crystal & symmetry & theory & remark & bulk modulus K [GPa] & lab value \\
\hline
La2Au6Al & P-3m1, #164 & SevenNet-l3i5 (machine-learned potential) & - & 92 & - \\
AlGa3NPAs2 & Cm, #8 & DFT-PBEsol & - & 92 & - \\
Ti2MnF9 & P-3m1, #164 & DFT-PBEsol & - & 90 & - \\
Yb2CoNi3Si4 & C222 & MACE-MPA-0 (machine-learned potential) & - & 107 & - \\
Ti6CrGa5 & Immm, #71 & DFT-PBEsol & - & 136 & - \\
La2PbGe2 & P4/mbm, #127 & PET-MAD-S 1.6 (machine-learned potential) & - & 55 & - \\
CsK2Br3 & I4/mmm & DFT (r2SCAN) & - & 14 & - \\
cubic CaGeO3 perovskite & Pm-3m & MACE-MPA-0 (machine-learned potential) & - & 154 & CaGeO3 (Pnma): bulk modulus = 194.6 GPa (ultrasonic interferometry with synchrotron X-rays) \\
Y8As3Te4S & R-3m, #166 & DFT-PBEsol & - & 76 & - \\
Fe3InPb2 & Cmmm, #65 & PET-OMat-S (machine-learned potential) & - & 72 & - \\
PdNiAu6 & I4/mmm, #139 & SevenNet-l3i5 (machine-learned potential) & - & 133 & - \\
CuPt2NiAl4 & Pmmm, #47 & MACE-MPA-0 (machine-learned potential) & doubtful: it relaxed to a cell whose proportions differ from the given one's by over 8% & 173 & - \\
OsRuRh8 & P2/m, #10 & DFT-PBEsol & - & 312 & - \\
Pt2Pd9Cu & P4/mmm, #123 & PET-MAD-S 1.6 (machine-learned potential) & - & 182 & - \\
V5W4Cr & P4/mmm, #123 & PET-OMat-S (machine-learned potential) & - & 230 & - \\
K2CdGeO4 & I-4 & SevenNet-0 (machine-learned potential) & doubtful: it relaxed to a cell whose proportions differ from the given one's by over 8% & 44 & - \\
Cd5SeS2Te2 & Cm & SevenNet-l3i5+D3(BJ) (machine-learned potential) & - & 47 & - \\
VWMoGe6 & Fmm2 & PET-OMat-S (machine-learned potential) & - & 149 & - \\
MnFe6Ga & P-6m2, #187 & DFT-PBEsol & doubtful & 184 & - \\
TiNiCo6 & Fm-3m & MACE-MPA-0 (machine-learned potential) & - & 191 & - \\
Pd2InGa & P4/mmm & PET-MAD-S 1.6 (machine-learned potential) & - & 123 & - \\
Y3Au2Zn3 & Cmcm, #63 & DFT-PBEsol & - & 84 & - \\
ScHfIrCo & F-43m & PET-OMat-S (machine-learned potential) & - & 155 & - \\
ZrZn2Sb & I-4m2 & PET-MAD-S 1.6 (machine-learned potential) & - & 94 & - \\
Mg3CdSc6Ag2 & I4mm, #107 & DFT-PBEsol & - & 64 & - \\
Pt8Pd & I4/mmm, #139 & PET-MAD-S 1.6 (machine-learned potential) & - & 210 & - \\
ScWCr4 & F-43m, #216 & DFT-PBEsol & - & 231 & - \\
BaSrCa2Sb2O & I4mm & DFT-PBEsol & - & 45 & - \\
V2MoO6 & P4_2/mnm, #136 & DFT-PBEsol & - & 269 & - \\
Hf3PtS4Te4 & P2/m, #10 & rVV10 & - & 27 & - \\
HfNb4N5 & I4/m, #87 & SevenNet-l3i5 (machine-learned potential) & - & 286 & - \\
LaPtAuSi2 & P4/nmm, #129 & DFT-PBEsol & - & 143 & - \\